Simulation summary

According to DFT-r2SCAN, V15F32 (P-1) has a mean atomic volume of 11.3 A^3/atom. According to DFT-PBEsol, NiS (No. 198) has a mean atomic volume of 14.5 A^3/atom. Experiment gives NiS (R3m) a volume of 13.96 Å³/atom (diffraction). According to DFT-HSE06, LiZnAlSb2 (No. 115) has a magnetization M of 0.00 Bohr magnetons per atom. At the r2SCAN+D4 level, WMo2B3 (No. 63) shows a heat of formation of -0.51 eV atom⁻¹. According to r2SCAN+U, Lu2CrTaO7 (No. 74) has a bulk elastic modulus of 201 GPa. At the DFT-PBEsol level, La8BiP6S (No. 225) shows a magnetization M of 0.00 Bohr magnetons per atom. At the vdW-DF3-opt2 level, CsCaInS3 (No. 15) shows a calculated electronic band gap of 2.08 eV. At the DFT-r2SCAN level, ZnBe31O32 (No. 215) shows a mean atomic volume of 7.0 A^3/atom. According to strained cells' stresses (r2SCAN+U), Cu2MgO4 (No. 141) has a longitudinal elastic modulus (AMSET input) of 122 GPa. According to Boltzmann equation in PET-MAD, on a structure that the potential relaxed and DFT didn't, CuGaTe2 (No. 115) (temperature: 300) has a MLIP-BTE fraction of phonon thermal conductivity arising from intermode tunneling at 300 K of 0.29 %, a four-phonon scattering fraction for heat-carrying phonons at 300 K (BTE, MLIP) of 16.8 %, a phonon mean free path at 50% cumulative lattice thermal conductivity at 300 K (BTE, machine-learning potential) of 172.7 nm, a lattice thermal conductivity along the a axis at 300 K from the Boltzmann transport equation with a machine learning interatomic potential of 15.57 W/m·K, a lattice thermal conductivity along the b axis at 300 K from the Boltzmann transport equation with a machine-learning potential of 15.57 W/m·K and a phonon thermal conductivity along the c axis at 300 K from the BTE with an ML potential of 13.57 W/m·K. Experiment gives CuGaTe2 (chalcopyrite, I-42d) a thermal conductivity of 6.4 W/(m K). According to r2SCAN+rVV10, a (10-14)-oriented surface of TlBiSe2 (No. 166) has a specific surface energy of 0.38 J/m². At the DFT-r2SCAN level, RbTe2O6 (C2/m) shows a ρ of 5.37 g/cm^3, a formation energy with respect to competing phases of -17 meV atom⁻¹ and a cohesive energy of 3.75 eV atom⁻¹. According to DFT-HSE06, CsSn2GeSb3 (No. 62) has a mean atomic volume of 37.0 A^3/atom. At the r2SCAN+U level, rock-salt MnSe shows a bulk elastic modulus of 71 GPa. At the r2SCAN+U level, Sr3LaCuMn2O9 (No. 8) shows a calculated electronic band gap of 0.00 eV. According to DFT-r2SCAN, CaAlSiH (No. 156) has a bulk elastic modulus of 58 GPa. At the DFT-r2SCAN level, the (310) surface of MnAl12 (Im-3) shows a specific surface energy of 1.16 J/m². According to DFT-PBEsol, Ta6Nb4O7 (No. 123) has a ρ of 11.72 g/cm^3, a formation energy with respect to competing phases of 24 meV atom⁻¹ and a DOS(EF) of 0.38 per eV per atom. At the DFT-HSE06 level, LiAgTiO3 (No. 15) shows a heat of formation of -2.00 eV atom⁻¹. At the fully quasi-harmonic phonons in HSE06 (with r2SCAN's k-mesh correction) level, YCoC2 (No. 38) shows an average linear thermal expansion coefficient at 300 K (HSE06, full QHA) of 7.4 ppm/°C. At the DFT-r2SCAN level, LuInN2 (No. 156) (temperature: 300) shows a κL along the highest-κ direction at 300 K (r2SCAN, BTE) of 21.99 W/m·K, a mean κ_lat at 300 K with no phonon–isotope scattering (r2SCAN phonon BTE) of 19.19 W/m·K, a Γ_4ph/Γ_total of heat-carrying phonons (r2SCAN, 300 K) of 7 %, a mean free path above which phonons carry half of the heat at 300 K (Boltzmann transport, r²SCAN) of 39.8 nm, a κL along a at 300 K (BTE, r2SCAN) of 21.99 W/m·K and a lattice thermal cond. κ_latt ∥ b (T = 300 K, r2SCAN, Boltzmann eq.) of 21.99 W/m·K. According to DFT-PBEsol, LaCuSi3 (No. 107) has a bulk elastic modulus of 104 GPa. At the DFT-PBEsol level, TaW3 (No. 123) shows a shear modulus of elasticity of 133 GPa and a Young's modulus (Y) of 346 GPa. According to DFT-r2SCAN, HfH3 (No. 194) has a mean atomic volume of 7.2 A^3/atom. According to AMSET without the carriers' screening of phonons (r2SCAN's bands fitted to HSE06's, with spin-orbit coupling), PdBr2 (No. 148) has a Fröhlich scattering fraction for electrons in the impurity-free crystal at 600 K of 88 %, an AMSET peak σS² along the most favourable axis divided by σS² along the least favourable axis at equal n-type doping and 600 K of 1.5, a peak n-type thermoelectric power factor S²σ at 600 K along the most favorable axis, from AMSET of 7.0 μW/(cm K²), a σ (AMSET, ne = 10¹⁹ cm⁻³, T = 600 K) of 3 S/cm and an electron mobility at n = 10¹⁹ cm⁻³ and 600 K (AMSET) of 2 cm²/(V s). At the DFT-r2SCAN level, ZnGe3Si4As2 (No. 119) shows a mean atomic volume of 21.4 A^3/atom. At the DFT-r2SCAN level, MoZnGa2 (No. 139) shows a minimum over directions of the r2SCAN phonon-limited resistivity ρ at 300 K of 10.84 μΩ cm, a resistivity anisotropy ρ_max/ρ_min (r2SCAN) of 1.40, a phonon-limited resistivity at 77 K from the Ziman formula (r2SCAN) of 1.44 μΩ cm, a phonon-limited temperature coefficient of resistivity α (r2SCAN, 300 K) of 0.387 % per K, a τ_Drude (300 K, r2SCAN) of 78.9 fs and a plasma energy ħω_p (r2SCAN) of 2.15 eV. According to rev-vdW-DF2, Tl3BiO3 (No. 160) has a mean atomic volume of 20.9 A^3/atom. At the DFT-PBEsol level, a (010)-oriented surface of NbRuB2 (No. 26) shows a specific surface energy of 2.71 J/m². According to DFT-HSE06, LiB3O2N2 (P21/m) has a calculated minimum direct band gap of 4.12 eV, a ρ of 1.96 g/cm^3 and a formation energy with respect to competing phases of 123 meV atom⁻¹. According to DFT-r2SCAN, Nb2Si3As (No. 129) has a heat of formation of -0.52 eV atom⁻¹. At the DFT-r2SCAN level, Y2Mo3O12 (No. 2) shows a ρ of 4.76 g/cm^3, a formation energy with respect to competing phases of 8 meV atom⁻¹ and a cohesive energy of 6.21 eV atom⁻¹. Experiment gives Y2Mo3O12 (tetragonal, P-421m) a density of 4.79 g/cm³.